First-principles data

Task: estimate the r²SCAN result for NaCuH2O2 (No. 5).
Answer: calculated lowest direct band-gap energy E_dir 2.659 eV

Task: estimate the LAK result for scandium gallium oxide (ScGaO3) (No. 194).
Answer: calculated lowest direct band-gap energy E_dir 4.012 eV

Task: estimate the GGA-PBE result for cadmium zinc oxide (CdZnO2) (No. 156) ((0001)-plane biaxial strain: +1.2%) (remark: doubtful: the gap is so narrow that the bands may be crossed or inverted).
Answer: calculated lowest direct band-gap energy E_dir 0.114 eV

Q: What does GW (G0W0@PBE) give for hafnium zirconium selenide (HfZrSe4) (No. 115)?
A: The calculated lowest direct band-gap energy E_dir is 0.853 eV.

In experiments on LiTaO3 (R3c), the smallest direct gap is 4.9 eV (298 K).
Q: What does GGA-PBE give for ferroelectric LiTaO3 (R3c)?
A: The calculated lowest direct band-gap energy E_dir is 3.684 eV.

Q: What does GGA-PBE give for potassium arsenide (K3As) (No. 194) (cell parameters taken from K3P)?
A: The calculated lowest direct band-gap energy E_dir is 0.375 eV.

In the lab, WMoSe4 (alloy, P63/mmc) shows a smallest direct gap of 1.6 eV (80 K, reflectance).
Task: estimate the HSE06@PBE result for tungsten molybdenum selenide (WMoSe4) (No. 164).
Answer: calculated lowest direct band-gap energy E_dir 1.956 eV

As measured, C (Fd-3m) has a smallest direct gap of 7.3 eV (diamond, Γ25'v to Γ15c).
Q: What does PBE0@PBE give for diamond (C)?
A: The calculated lowest direct band-gap energy E_dir is 7.632 eV.

Measurements on BN (hexagonal (layered), P63/mmc) find a smallest direct gap of 6.42 eV (film, 300 K, photocurrent excitation spectroscopy).
Task: estimate the HSE06@PBE result for wurtzite BN (-1.5% strain applied along the [11-20] axis).
Answer: calculated lowest direct band-gap energy E_dir 9.961 eV

Task: estimate the LDA result for cadmium zinc sulfide (Cd3ZnS4) (No. 156) ((0001)-plane biaxial strain: +1.2%).
Answer: calculated lowest direct band-gap energy E_dir 1.129 eV

Task: estimate the GGA-PBEsol result for aluminum tantalum oxide (AlTaO4) (No. 12) ((001)-plane biaxial strain: -1.2%).
Answer: calculated lowest direct band-gap energy E_dir 4.412 eV

Task: estimate the GGA-PBEsol result for TiSi6C7 (No. 160) (-1.5% strain applied along the [0001] axis).
Answer: calculated lowest direct band-gap energy E_dir 1.460 eV

Task: estimate the HSE06@PBE result for In3Ga5TeSe7 (No. 8).
Answer: calculated lowest direct band-gap energy E_dir 1.097 eV

Q: What does PBE0 give for tin silicide (Sn7Si) (No. 156) ((10-10)-plane biaxial strain: -0.75%) (remark: doubtful: the step to a band edge, which was taken from another method's bands, may not hold here)?
A: The calculated lowest direct band-gap energy E_dir is 0.715 eV.

In experiments on In0.5Ga0.5N (alloy, wurtzite, P63mc), the band gap is 1.75 eV (film, 295 K, optical absorption).
Task: estimate the GGA-PBEsol result for indium gallium nitride (InGaN2) (No. 8) (-3% strain applied along the [001] axis).
Answer: calculated lowest direct band-gap energy E_dir 0.680 eV

Task: estimate the WC result for Ba3In2O5F2 (No. 139).
Answer: calculated lowest direct band-gap energy E_dir 2.704 eV

Task: estimate the HSE06@PBE result for yttrium tin nitride (Y3Sn6N11) (No. 100).
Answer: calculated lowest direct band-gap energy E_dir 1.997 eV

Measurements on MgSiAs2 (I-42d) find a band gap of 1.83 eV.
Task: estimate the rVV10 result for chalcopyrite MgSiAs2 (No. 122).
Answer: calculated lowest direct band-gap energy E_dir 1.219 eV

Experiment gives Ga0.5In0.5As (alloy, F-43m) a band gap of 0.72 eV (polycrystal, 300 K, direct, n = 5e16 to 2.5e18 cm-3, photoconductivity).
Task: estimate the HSE result for CuAu-type InGaAs2.
Answer: calculated lowest direct band-gap energy E_dir 0.892 eV

Task: estimate the PBE0 result for SnF4 (P2/c).
Answer: calculated lowest direct band-gap energy E_dir 6.332 eV

Experimentally, Cd0.25Zn0.75S (alloy, P63mc) has a band gap of 3.2 eV (film, optical absorption).
Task: estimate the PBE0@PBE result for CdZn3S4 (P3m1) (-1.5% biaxial strain in the (0001) plane).
Answer: calculated lowest direct band-gap energy E_dir 3.212 eV

Task: estimate the GGA-PBEsol result for CaScBiTe2Se2 (P2/m) (on the lattice of CaYScTe2Se2).
Answer: calculated lowest direct band-gap energy E_dir 0.728 eV

In the lab, Ba2BiTaO6 (R-3) shows a band gap of 3.2 eV (film, 40 nm, optical absorption).
Task: estimate the GGA-PBE result for Ba2BiTaO6 (R-3) (+2% biaxial strain in the (0001) plane).
Answer: calculated lowest direct band-gap energy E_dir 2.541 eV

Experimentally, CdZn3O4 (alloy, P63mc) has a band gap of 2.46 eV (film, near-band-edge luminescence).
Task: estimate the GW (G0W0@PBE) result for cadmium zinc oxide (CdZn3O4) (No. 38).
Answer: calculated lowest direct band-gap energy E_dir 0.854 eV

Task: estimate the GW (G0W0@PBE) result for indium gallium aluminum arsenide (InGaAlAs3) (No. 44).
Answer: calculated lowest direct band-gap energy E_dir 1.264 eV

Task: estimate the HSE result for K5AgS3 (P-62m).
Answer: calculated lowest direct band-gap energy E_dir 2.177 eV

When unstrained Sr2SnO4 (Cmce) is measured, the optical gap is 4.6 eV (roughly, at an unstated temperature, by optical absorption).
Task: estimate the PBE+D3 result for K2NiF4-type Sr2SnO4 (No. 139) ((100)-plane biaxial strain: +1%).
Answer: calculated lowest direct band-gap energy E_dir 3.040 eV

Task: estimate the GGA-PBEsol result for indium gallium aluminum antimonide (InGaAl2Sb4) (No. 156) (-3% biaxial strain parallel to (0001), zero out-of-plane strain).
Answer: calculated lowest direct band-gap energy E_dir 0.187 eV

Task: estimate the HSE06@PBE result for HfGeO4 (No. 88) (+0.75% strain applied along the [110] axis).
Answer: calculated lowest direct band-gap energy E_dir 5.895 eV

In the lab, ScPb2NbO6 (alloy, Pm-3m) shows a band gap of 3.2 eV (optical absorption edge).
Task: estimate the mBJ result for ScPb2NbO6 (Amm2).
Answer: calculated lowest direct band-gap energy E_dir 3.378 eV

Task: estimate the GGA-PBEsol result for Ca3NCl3 (No. 221).
Answer: calculated lowest direct band-gap energy E_dir 1.380 eV

Q: What does HSE06@PBE give for cesium lead tin chloride (Cs2PbSnCl6) (No. 83) (-3% strain applied along the [110] axis)?
A: The calculated lowest direct band-gap energy E_dir is 1.896 eV.